{"formula": "zircon-type LuPO4", "sg": "I41/amd, No. 141", "xc": "r2SCAN+rVV10", "modulus of rigidity (G) [GPa]": 77, "E [GPa]": 200, "experiment": "shear modulus 73.3 GPa (Hill average of elastic constants measured by Brillouin scattering), Young's modulus 192.1 GPa (Hill average of elastic constants measured by Brillouin scattering)"}
{"formula": "Al2Zn3Te6", "sg": "C2, No. 5", "xc": "r2SCAN+rVV10", "modulus of rigidity (G) [GPa]": 23, "E [GPa]": 58}